{"compound": "NbW3", "space_group": "Fm-3m, #225", "method": "r²SCAN, for its lowest face", "specific surface energy [J/m^2]": 3.27, "work function [eV]": 4.69}
{"compound": "Sc3VO6 (21-34) surface", "space_group": "R-3, #148", "method": "HSE06, as a correction to r²SCAN+rVV10", "remark": "about 0.5 eV more on a face of like energy", "IP (HSE06) [eV]": 4.62, "hybrid-functional (HSE06) electron affinity at the most stable facet [eV]": 1.70}
{"compound": "Ba2Ag5Zn5", "space_group": "Amm2, #38", "system": "neutral Zn monovacancy (V_Zn), Zn-rich", "method": "r²SCAN+rVV10", "formation enthalpy [eV]": 0.94}
{"compound": "Ba2InSe4", "space_group": "P2_1/c, #14", "method": "HSE06", "computed direct band gap [eV]": 2.01, "computed band gap in the presence of spin-orbit coupling [eV]": 1.98}
{"compound": "Mo2O(PO4)2", "space_group": "Pnma, #62", "method": "r²SCAN+U", "calculated density [g/cm^3]": 3.70, "formation energy with respect to competing phases [meV/atom]": 62}
{"compound": "La8Ge5Se", "space_group": "I-4, #82", "method": "r2SCAN", "remark": "41% if the elements aren't told apart", "area fraction of the dominant facet family in the Wulff shape [%]": 19}
{"compound": "Zr4Co4Ge7", "space_group": "I4/mmm, #139", "method": "r2SCAN", "maximum magnetic moment on an individual atom [μ_B]": 0.58, "magnetization [T]": 0.00, "magnitude of the spin polarization at the Fermi level [%]": 0.00, "lowest energy among non-FM spin configurations, referenced to FM [meV per magnetic atom]": -6}
{"compound": "ordered In0.75Ga0.25P", "space_group": "P-43m, #215", "method": "r²SCAN+rVV10", "calculated density [g/cm^3]": 4.64, "formation energy with respect to competing phases [meV/atom]": 18, "cohesion energy [eV per atom]": 3.52}
{"compound": "Ti5VC3", "space_group": "C2/m", "method": "r2SCAN", "heat of formation [eV per atom]": -0.70}
{"compound": "Fe3Al2Si", "space_group": "P-3m1", "system": "(0001) surface", "method": "r2SCAN", "workfunction [eV]": 4.42}
{"compound": "Ti3AuN", "space_group": "Pm-3m", "system": "(210) surface", "method": "r2SCAN", "surface energy [J/m^2]": 2.44}
{"compound": "Cu2HgGeTeS3", "space_group": "Cm, #8", "method": "HSE06", "computed direct band gap [eV]": 0.88, "computed band gap in the presence of spin-orbit coupling [eV]": 0.83}
{"compound": "Hf14ZrNbO32", "space_group": "P1, #1", "method": "r2SCAN", "bulk modulus [GPa]": 212}
{"compound": "Tb16FeP15", "space_group": "Im-3m", "method": "r2SCAN", "calculated density [g/cm^3]": 6.85, "formation energy with respect to competing phases [meV/atom]": 62, "density of states at the Fermi level [per eV per atom]": 0.21}
{"compound": "TiWTc2", "space_group": "Fm-3m", "method": "MS2", "heat of formation [eV per atom]": -0.46}
{"compound": "SrZnGe2", "space_group": "Cmcm, #63", "method": "r²SCAN+rVV10", "shear modulus [GPa]": 32, "tensile modulus [GPa]": 81}
{"compound": "Pd3Bi2As (110) surface", "space_group": "Cmc2_1, #36", "method": "r2SCAN", "workfunction [eV]": 4.19}
{"compound": "K2HgSnSe4", "space_group": "I-42m", "system": "start: r²SCAN", "method": "G₀W₀@r²SCAN", "smallest direct quasiparticle gap from G0W0 on top of r2SCAN [eV]": 2.89, "offset of the smallest direct gap above the band gap in G0W0 starting from r2SCAN [eV]": 0.03}
{"compound": "HfFe4Ge2", "space_group": "P4_2/mnm, #136", "method": "r2SCAN", "net magnetization [μB/atom]": 1.37}
{"compound": "Ba7Eu(O2)8", "space_group": "Cm, #8", "method": "PBE0", "calculated density [g/cm^3]": 5.79, "formation energy with respect to competing phases [meV/atom]": 87}
{"compound": "NbGaGe", "space_group": "Cmcm, #63", "method": "r²SCAN+rVV10", "bulk modulus [GPa]": 150}
{"compound": "Ta4V9", "space_group": "R-3m", "system": "(10-11) surface", "method": "r2SCAN", "workfunction [eV]": 4.01}
{"compound": "FePO4", "space_group": "Cmcm", "system": "(112) surface", "method": "r2SCAN", "surface energy [J/m^2]": 0.53}
{"compound": "Sr3Rh8B6", "space_group": "Fmmm", "method": "r2SCAN", "heat of formation [eV per atom]": -0.63}
{"compound": "Ag16Ga15AlSe24S8", "space_group": "P1, #1", "method": "HSE06", "atomic volume [Å^3/atom]": 24.2}
{"compound": "Cu2ZrTe3", "space_group": "C2/m, #12", "method": "r²SCAN+rVV10", "average surface energy of the equilibrium crystal shape [J/m^2]": 0.464, "area fraction of the dominant facet family in the Wulff shape [%]": 35, "flatness of the equilibrium crystal shape": 1.48, "elongation of the crystal's equilibrium form": 1.37, "equilibrium morphology sphericity": 0.85, "formation energy ΔE_f for a 5 nm crystallite [eV per atom]": -0.494}
{"compound": "CaMg28HgCr2O32", "space_group": "Fmmm, #69", "method": "HSE06", "calculated density [g/cm^3]": 4.09, "formation energy with respect to competing phases [meV/atom]": 129}
{"compound": "GaHf6N3", "space_group": "P2_1/m, #11", "method": "r2SCAN", "lowest energy change on exchanging the positions of two dissimilar atoms [eV]": 3.55}
{"compound": "AgIn2PSe2", "space_group": "I-4m2, #119", "method": "r²SCAN+rVV10", "net magnetization [μB/atom]": 0.00}
{"compound": "Ni3Bi2Se2", "space_group": "C2/m, #12", "method": "r²SCAN+rVV10", "atomic volume [Å^3/atom]": 19.1, "experiment": "volume = 19.37 Å³/atom (diffraction)"}
{"compound": "Cu2InGaTe4", "space_group": "I-4, #82", "method": "HSE06", "computed energy gap [eV]": 1.16, "experiment": "Cu2InGaTe4 (alloy, I-42d): band gap = 1.27 eV (film, optical absorption)"}
{"compound": "K2HgGeTe4", "space_group": "I-42m, #121", "method": "HSE06", "computed energy gap [eV]": 1.03}